[phonons alone in PBEsol, at 300 K] KCa₂Cu₂ (P6̄m2): mean free path of electrons at 300 K = 26.2 nm
[DFT-HSE06] In₂Zr(BO₃)₂ (R3̄): computed band gap = 2.76 eV
[DFT-r2SCAN] FeIr₄ (I4/mmm): root-mean-square Fermi velocity = 4.58 10⁵ m/s
[DFT-r2SCAN] post-perovskite CaSnO₃: magnetic moment = 0.00 μB per atom
[DFT-PBEsol] L10 TiHg (P4/mmm): volume = 17.9 Å³ per atom; vs observed: volume = 18.29 Å³/atom (diffraction)
[DFT-r2SCAN] CsAgP₂O₆ (C2): volume = 17.9 Å³ per atom
[DFT-r2SCAN] LaYSc (I4mm): formation energy = 0.08 eV per atom
[DFT-r2SCAN] RbLiWO₄ (P31c): magnetic moment = 0.00 μB per atom
[Boltzmann transport with scattering in proportion to the density of states (r2SCAN's bands fitted to HSE06's, with spin-orbit coupling)] Ca₂PdH₄ (I4/mmm), temperature: 600, bands: hse06, doping: 20: Seebeck coefficient with 10²⁰ electrons per cm³ at 600 K, with scattering in proportion to the density of states = -214 μV/K, Seebeck coefficient with 10²⁰ holes per cm³ at 600 K, with scattering in proportion to the density of states = 199 μV/K
[DFT-HSE06] Cs₂TlInCl₆ (P2₁/c): computed band gap = 3.49 eV
[RPBE] β-ThCl₄, compare: structure: volume in RPBE = 30.33 Å³ per atom, formation energy in RPBE = -2.122 eV per atom; vs observed: volume = 26.88 Å³/atom (diffraction), formation enthalpy = -1186.2 kJ/mol (298 K)
[DFT-r2SCAN] Nb₃Re (Immm): volume = 17.0 Å³ per atom
[r2SCAN+rVV10] RbTi₂(PO₄)₃ (R3̄c): computed band gap = 3.23 eV
[a model fitted to full electron-phonon transport (PBEsol, on bands fitted to HSE06's, with spin-orbit coupling)] K₂ZnPb (Cmcm), carriers: electrons: best power factor with electrons, as a mean over directions, by a model fitted to full matrix elements = 10 μW/(cm K²)
[G0W0 with spin-orbit coupling] Rb₂BiH (Pnma): computed band gap = 1.39 eV
[the Bethe-Salpeter equation (on r2SCAN's bands)] CsIF₆ (R3̄): binding energy of the lowest singlet exciton by the Bethe-Salpeter equation = 2.287 eV, height of the first bright exciton above the lowest singlet = 0.000 meV, total oscillator strength of the first bright exciton = 2.10 per nm³, height of the lowest singlet exciton above the lowest triplet = 1697.2 meV
[isotropic Eliashberg theory in PBEsol] NbO (Pm3̄m): superconducting temperature by isotropic Eliashberg theory = 1.4 K; vs observed: superconducting temperature = 1.25 K (NaCl structure)
[DFT-r2SCAN] ScGaO₃ (R3c): density = 5.10 g/cm³, cohesive energy = 5.99 eV/atom
[DFT-r2SCAN] Na₂Sr₂Hg (P4/mmm): width of the clear window above the lowest plasmon = 0.00 eV, width of the hyperbolic range of photon energy = 0.00 eV, chroma C* = 5, lightness L* = 88, redness a* = 1, yellowness b* = 5
[r2SCAN+rVV10] LiSr4B3N6 (Im-3m): electron effective mass = 0.40 electron masses
[the learned potential PET-MAD, at its own relaxed structure and not DFT's] TiSiAs (P4/nmm): volume in a learned potential, at its own relaxed structure = 15.69 Å³ per atom, formation energy in a learned potential, at its own relaxed structures = -0.684 eV per atom, energy above rivals in a learned potential, at its own relaxed structures = 32 meV per atom
[G0W0@r2SCAN (with r2SCAN's spin-orbit coupling added)] YAuSe2 (R-3m): computed least direct gap by G0W0 with spin-orbit coupling = 3.46 eV, computed excess of the least direct gap over the band gap by G0W0 with spin-orbit coupling = 0.88 eV
[DFT-r2SCAN] FeNiBeSi₂ (P3m1): volume = 11.3 Å³ per atom
[DFT-HSE06] Ca₃Co(CN)₃ (P6₃/m): computed least direct gap = 2.02 eV
[derived from r2SCAN and from Eliashberg theory (on PBEsol's linear response)] TaH₂ (Fm3̄m): thermodynamic critical field at 0 K = 62 mT
[DFT-HSE06] NaTl₂ScF₆ (Fm3̄m): computed least direct gap = 5.72 eV
[spin-polarised G0W0@r2SCAN] CrSeI (Pmmn), start: r²SCAN: margin from the conduction edge up to the lowest empty d level by G0W0 from r2SCAN = 0.00 eV
[r2SCAN+rVV10] HgTi2Si2N5 (R-3m): width of the hyperbolic range of photon energy = 1.25 eV, chroma C* = 28, lightness L* = 66, redness a* = 3, yellowness b* = 28, least plasma energy over polarisations = 0.18 eV
[phonons alone in PBEsol, at 300 K] Ti₂CdC MAX phase: mean free path of electrons at 300 K = 8.3 nm
[DFT-r2SCAN] ZnS₃ (Fdd2): density = 3.21 g/cm³, cohesive energy = 2.81 eV/atom
[DFT-r2SCAN] HoCrO4 (I41/a): density = 6.75 g/cm³, energy above competing phases = 9 meV/atom
[r2SCAN, from the Fermi surface] ScCoSi (Pnma): mean plasma frequency = 1.50 eV